compound  symmetry  functional  volume [A^3/atom]  measured
CdGa2Se4  P-42m  MACE-MPA-0 (machine-learned potential)  27.4  CdGa2Se4 (I-4): volume = 25.28 Å³/atom (diffraction)
orthorhombic YbSi  Cmcm  PET-OMat-S (machine-learned potential)  20.6  -
tetragonal RuCoAl2  P4/mmm  DFT (PBEsol)  12.3  -
tetragonal HfSn3O8  P-42m  DFT (PBE)  11.7  -
monoclinic MoSeTe  P2_1/m  PBE+D3(BJ)  22.3  -
monoclinic RuCoGeSi  P2_1  MACE-MPA-0 (machine-learned potential)  12.8  -
AlInGa2O6  R3  DFT-LDA  9.9  -
rhombohedral Be3CdS3Se  R3m  DFT (PBEsol)  17.1  -
cubic SrHfO3  Pm-3m  DFT (PBEsol)  13.7  -
Co3Ir  Imm2  DFT (PBE)  12.0  -
triclinic Ge6Se7S5  P1  DFT (PBEsol)  27.7  -
orthorhombic ordered Sn0.5Ge0.5Se0.5S0.5  Amm2  PET-OMAD-S (machine-learned potential)  23.0  -
triclinic LuScGeSiO7  P1  DFT (PBEsol)  12.4  -
gamma-Ge3N4  -  DFT (PBEsol)  10.0  -
orthorhombic ordered Ba0.5Sr0.5Zr0.5Ti0.5O3  Pmm2  DFT (PBE)  14.0  -
monoclinic Al2InGa3As6  Cm  DFT (PBEsol)  23.6  -
O3-NaTiO2  -  SevenNet-0 (machine-learned potential)  10.9  -
SrCu2Sb2  P4/nmm  PET-OMAD-S (machine-learned potential)  21.7  -
orthorhombic ordered Mg0.25Cd0.5Hg0.25Te  Amm2  PET-OMat-S (machine-learned potential)  36.0  -
boron subarsenide (B6As)  -  DFT (PBEsol)  9.2  -
2H-GaAs  -  r2SCAN meta-GGA  22.7  GaAs (F-43m): volume = 22.59 Å³/atom (diffraction)
TaW2N3  P-62m  DFT (PBEsol)  10.2  -
monoclinic ThSe2S  Pm  r²SCAN+D3(BJ)  28.1  -
Hg3Sb2S2Cl8  C2/m  rVV10  27.1  -